Simulation summary

We ran HSE06 on C8 Pb1 Si7 (P3m1, trigonal) (at 20 GPa) (remark: doubtful: the step to a band edge, which was taken from another method's bands, may not hold here) and found that its computed band gap is 0.7 eV.
When Sr3HfZr2O9 (P4/mmm) (-1% uniaxial strain along [001]) is calculated with HSE06@PBE, the computed band gap is 5.2 eV.
We ran PBE on O6 Sr2 Ti1 V1 (P4/mmm, tetragonal) (+1.6% (100) biaxial strain) and found that its computed band gap is 0.0 eV.
In experiments on unstrained LaBr3 (P63/m), the band gap is 5.9 eV. When hexagonal LaBr3 (-2.4% (0001) biaxial strain) is calculated with HSE06, the computed band gap is 4.7 eV.